DFT-PBEsol predicts that trigonal GaIrCr [No. 156] (remark: doubtful) has a net magnetization of 0.05 Bohr magnetons per atom.

PET-OMat-S+D3(BJ) (machine-learned potential) gives monoclinic C6H8N2O2 [No. 14] (at 4.5 GPa) (remark: without LO-TO splitting) a maximum zone-center phonon frequency (no LO-TO splitting) of 3131 cm-1.

HISS+SOC predicts that tetragonal GaMg2Zr [No. 139] has a computed E_g of 0.00 eV.

PBEsol+DMFT gives SrMnSb2 [P4/nmm] (+1.5% biaxial strain in the (001) plane) a maximum dynamically screened moment of a d shell in the paramagnetic state of 4.694 μ_B and a largest instantaneous d-shell magnetic moment of 4.729 μ_B.

Measurements on unstrained PuSb (Fm-3m) find a net moment of 0.335 μB/atom (by magnetisation measurements). PBEsol+SOC predicts that B1 plutonium antimonide (+2.25% biaxial strain in the (001) plane) has a net magnetization of 2.34 Bohr magnetons per atom.

PET-OMat-S (machine-learned potential) gives trigonal Zn7HgS6Se2 [No. 156] a mean atomic volume of 21.8 Å³ per atom.

WC predicts that Si2C3 [R3m] (at 2 GPa) has a mean atomic volume of 9.5 Å³ per atom.

When unstrained Mo3Te4 (R-3) is measured, the volume is 24.94 Å³/atom (293 K, diffraction). HISS predicts that rhombohedral Mo3Te4 [No. 148] (+1% uniaxial strain along [0001]) has a mean atomic volume of 25.7 Å³ per atom.

r2SCANh gives ZrSnPt2Se8 [P1] (+1% biaxial strain in the (001) plane) a computed minimum vertical band gap of 1.560 eV.

PBEsol+DMFT predicts that tetragonal Al2MoTi3 [No. 123] has a maximum dynamically screened moment of a d shell in the paramagnetic state of 0.233 μ_B, a largest instantaneous d-shell magnetic moment of 1.723 μ_B and a quasiparticle mass renormalization of 1.181.

rVV10 predicts that tetragonal MoFeSe4Cl [No. 129] has a formation energy per atom of -0.11 eV/atom.

DFT-r2SCAN predicts that trigonal Ti2PbSr3O9 [No. 164] has a formation energy per atom of -2.93 eV/atom.

DFT-r2SCAN gives tetragonal Pt8Hf [No. 139] a mean atomic volume of 15.7 Å³ per atom.

DFT-PBEsol gives monoclinic V2HgZnO7 [No. 5] (C2 order with 100% unlike pairs) a lowest photon energy hν with α ≥ 10 μm⁻¹ of 2.684 eV, a 589 nm reflectivity of 22.92 %, a real part of the complex refractive index at 589 nm of 2.837, an imaginary part of the refractive index at 589 nm of 0.012, a real part of the complex refractive index at 193 nm of 1.704 and an imaginary part of the refractive index at 193 nm of 1.529.

DFT (LDA) predicts that CrNi5 [Cmmm] has a net magnetization of 0.14 Bohr magnetons per atom.

DFT-HSE06 gives monoclinic CuAu2La2 [No. 12] a computed E_g of 0.00 eV.